Calculated properties

In5SbAs4 (I4/mmm, No. 139), at 1 GPa | HSE06 | density of states within about 0.2 eV of the Fermi level: 0.441 states/eV per atom
YTiAu6 (Pmm2, No. 25) | PBEsol | bulk modulus: 146 GPa
TlCaSbBr6 (P312, No. 149) | LDA | hole mass (harmonic mean over directions): 1.282 m_e
MnRhPd6 (P4/mmm, No. 123) | MS-PBEl (remark: doubtful) | density of states within about 0.4 eV of the Fermi level: 1.198 states/eV per atom | largest spin moment on one atom: 4.077 μB
Ca3P2O8 (Cmce, No. 64) | r²SCAN | hole mass (harmonic mean over directions): 2.907 m_e
L12 AuCu3 (Pm-3m) | EAM (force field) | volume: 13.0 Å³/atom; vs expt.: volume = 13.08 Å³/atom (diffraction)
YCoIn5 (P4/mmm, No. 123), +1.6% uniaxial strain along [001] | r²SCAN | reflectance at 589 nm: 64.89 % | refractive index at 589 nm: 3.988 | extinction coefficient at 589 nm: 4.533 | refractive index at 193 nm: 0.803 | extinction coefficient at 193 nm: 2.273
ScGa3Al3N7 (Cm, No. 8) | MACE-MPA-0 (machine-learned potential) | energy of formation: -1.05 eV/atom